First-principles data

- Rb3Bi2ScS6 (C2/m): r2SCAN+rVV10 atomic volume 26.9 Å³ per atom
- Ca3Cu2Zn7 (R-3m, No. 166): DFT (r2SCAN) atomic volume 17.8 Å³ per atom
- Y4MgRu2Ag (R-3m): DFT (r2SCAN) atomic volume 21.9 Å³ per atom
- Ba4LiN7W2 (P2/c, No. 13): DFT (r2SCAN) atomic volume 18.6 Å³ per atom; vs measured: volume = 18.39 Å³/atom (diffraction)
- Cr2Ga3Mn4N3 (C2/c, No. 15): DFT (r2SCAN) atomic volume 12.0 Å³ per atom
- I2NpSe2 (C2/m, No. 12): r2SCAN+rVV10 atomic volume 35.9 Å³ per atom
- Ti6RhAs2 (P-62m): DFT (r2SCAN) atomic volume 16.1 Å³ per atom
- Pb2UCl8 (C2/m): r2SCAN+rVV10 atomic volume 29.6 Å³ per atom